r²SCAN+rVV10 gives Au5Pb in P-62m an incompressibility of 58 GPa.

Experimentally, ReO3 (Pm-3m) has a work function of 6.75 eV (polycrystalline thin film). r2SCAN meta-GGA predicts that a cubic rhenium trioxide(100) slab has a work function φ of 5.9 eV.

r²SCANh predicts that ZnMg₂Se₂S in Cmc2₁ has a net spin moment of 0.0 Bohr magnetons per atom.

r²SCAN+rVV10 gives GaInHgS₄ in I-4 a density of 5.02 g cm⁻³, a decomposition energy ΔEd (compound minus competing phases) of 28 meV atom⁻¹ and a crystal binding energy relative to isolated atoms of 3.31 eV atom⁻¹.

r2SCAN meta-GGA predicts that MoZrSi in Pnma has a formation energy of -0.8 eV atom⁻¹.

r²SCAN+rVV10 predicts that Ga₂Sr₂O₅ in Pbam has a volume per atom of 13 Å3/atom.

r2SCAN meta-GGA gives Ni₂₇CrSi₂₆ in Pm-3m (no spin) a volume per atom of 11 Å3/atom.

Experimentally, AuGa (Pnma) has a volume of 17.14 Å³/atom (diffraction). DFT (PBEsol) predicts that AuGa in Pnma has a volume per atom of 17 Å3/atom.

r2SCAN meta-GGA predicts that CoCd₃₁O₁₆Te₁₆ in C2 has an incompressibility of 67 GPa.

r²SCAN+U+rVV10 predicts that MnZnO₃ in R-3 has a largest site-resolved magnetic moment of 2.64 μ_B, a Js of 0.72 T and an energy of the lowest non-ferromagnetic order relative to the ferromagnetic state of 5 meV per magnetic atom.

DD-RSH-CAM with spin-orbit coupling predicts that WNb₂Ba₄O₁₂ in R3m has a calculated Eg of 5.2 eV.

r2SCAN meta-GGA gives a NiPrGe₂(131) slab in Cmcm (no spin) a work function φ of 3.9 eV.